First-principles data

inverse perovskite InSc3N (-3% [111] uniaxial strain) was studied in HISS (remark: without LO-TO splitting), where its highest-frequency Γ mode without LO–TO splitting equals 506 cm-1. Within MACE-MPA-0 (machine-learned potential), Ba2SrSc in F-43m (remark: without LO-TO splitting) is found to have a highest-frequency Γ mode without LO–TO splitting of 95 cm-1. cubic Nb2SrBaO6 in Fm-3m was studied in GGA-PBEsol (remark: without LO-TO splitting), where its highest-frequency Γ mode without LO–TO splitting equals 737 cm-1. rutile TaO2 in P42/mnm was studied in PET-OMat-S (machine-learned potential) (remark: without LO-TO splitting), where its highest-frequency Γ mode without LO–TO splitting equals 671 cm-1. monoclinic Ag3Ti2 in C2/m was studied in EAM (force field) (remark: without LO-TO splitting), where its highest-frequency Γ mode without LO–TO splitting equals 241 cm-1. Within Stillinger-Weber (force field), Cd5S4Te in R3m (remark: without LO-TO splitting) is found to have a highest-frequency Γ mode without LO–TO splitting of 372 cm-1. rhombohedral GaLiNiSr in R3m was studied in r²SCAN (remark: without LO-TO splitting), where its highest-frequency Γ mode without LO–TO splitting equals 413 cm-1. Within DFT-LDA, tetragonal WHf4 in I4/m (remark: without LO-TO splitting) is found to have a highest-frequency Γ mode without LO–TO splitting of 161 cm-1. Within GAM, ScAlN2 in R-3m (remark: without LO-TO splitting) is found to have a highest-frequency Γ mode without LO–TO splitting of 646 cm-1. orthorhombic Ga2Ba2O5 in Imma was studied in r²SCAN (remark: without LO-TO splitting), where its highest-frequency Γ mode without LO–TO splitting equals 867 cm-1. Within GGA-PBEsol, hexagonal Sc2PBi in P63/mmc ((11-20) biaxial strain, ε = +0.5%) (remark: without LO-TO splitting) is found to have a highest-frequency Γ mode without LO–TO splitting of 341 cm-1. Within HSE12, orthorhombic PbBa2O4 in Pbam (remark: without LO-TO splitting) is found to have a highest-frequency Γ mode without LO–TO splitting of 551 cm-1. cubic Pt3Nb in Pm-3m ((001) biaxial strain, ε = +1%) was studied in HSE (remark: without LO-TO splitting), where its highest-frequency Γ mode without LO–TO splitting equals 167 cm-1. Within DFT-LDA, β-GaCo (+1% [001] uniaxial strain) (remark: without LO-TO splitting) is found to have a highest-frequency Γ mode without LO–TO splitting of 251 cm-1. Within HSE, rhombohedral Mg4KSb3 in R-3m (remark: without LO-TO splitting) is found to have a highest-frequency Γ mode without LO–TO splitting of 309 cm-1. inverse perovskite InTi3N ((001) biaxial strain, ε = +1%) was studied in GGA-PBEsol (remark: without LO-TO splitting), where its highest-frequency Γ mode without LO–TO splitting equals 625 cm-1. Within PET-MAD-S 1.6 (machine-learned potential), orthorhombic NbTi2Ge6 in C222 (remark: without LO-TO splitting) is found to have a highest-frequency Γ mode without LO–TO splitting of 280 cm-1. YNiGa2 in R-3m was studied in HSE (remark: without LO-TO splitting), where its highest-frequency Γ mode without LO–TO splitting equals 244 cm-1. Within GGA-PBEsol, cubic AlCuNiSc in F-43m (remark: without LO-TO splitting) is found to have a highest-frequency Γ mode without LO–TO splitting of 300 cm-1. NbNi2Si2 in I4/mmm was studied in HSE (remark: without LO-TO splitting), where its highest-frequency Γ mode without LO–TO splitting equals 552 cm-1. Within PET-OMAD-S (machine-learned potential), trigonal ZnPb5Se2Te4 in P3m1 (remark: without LO-TO splitting) is found to have a highest-frequency Γ mode without LO–TO splitting of 184 cm-1. hexagonal Al6PdGe2 in P-62m was studied in GGA-PBEsol (remark: without LO-TO splitting), where its highest-frequency Γ mode without LO–TO splitting equals 318 cm-1. Within rVV10, MnCuSe2 in P-4m2 (remark: without LO-TO splitting) is found to have a highest-frequency Γ mode without LO–TO splitting of 249 cm-1. Within EAM (force field), tetragonal Cu3Au5 in P4/mmm (remark: without LO-TO splitting) is found to have a highest-frequency Γ mode without LO–TO splitting of 189 cm-1. InAl3N4 in Amm2 (-1.5% biaxial strain in the (001) plane) was studied in r²SCAN (remark: without LO-TO splitting), where its highest-frequency Γ mode without LO–TO splitting equals 773 cm-1. Within SevenNet-0 (machine-learned potential), hexagonal CaNaCO3F in P-6m2 (remark: without LO-TO splitting) is found to have a highest-frequency Γ mode without LO–TO splitting of 1400 cm-1. Within GGA-PBEsol, zinc-blende GaSb in F-43m (applied [001]–[110] shear of +3.6%) (remark: without LO-TO splitting) is found to have a highest-frequency Γ mode without LO–TO splitting of 223 cm-1. Measurements on unstrained GaSb (zinc blende, F-43m) find a highest zone-centre phonon of 225.6 cm⁻¹ (Raman scattering). Cs2Pb2I2Cl3Br in Amm2 (+3.6% shear strain between [100] and [001]) was studied in DFT-LDA (remark: without LO-TO splitting), where its highest-frequency Γ mode without LO–TO splitting equals 226 cm-1. PbZn4Te5 in Imm2 was studied in GGA-PBEsol (remark: without LO-TO splitting), where its highest-frequency Γ mode without LO–TO splitting equals 187 cm-1. Within r²SCAN+D3(BJ)-ATM, orthorhombic NbKO3 ((010) biaxial strain, ε = -1.6%) (remark: without LO-TO splitting) is found to have a highest-frequency Γ mode without LO–TO splitting of 598 cm-1. In experiments on unstrained NbKO3 (orthorhombic perovskite, Amm2), the highest zone-centre phonon is 600 cm⁻¹ (ceramic, 300 K, Raman). Within GGA-PBEsol, orthorhombic AlZnLa in Imm2 ((001) biaxial strain, ε = -1%) (remark: without LO-TO splitting) is found to have a highest-frequency Γ mode without LO–TO splitting of 276 cm-1. Within GGA-PBEsol, SrAlO3 in Pm-3m (+3% shear strain between [110] and [001]) (remark: without LO-TO splitting) is found to have a highest-frequency Γ mode without LO–TO splitting of 639 cm-1.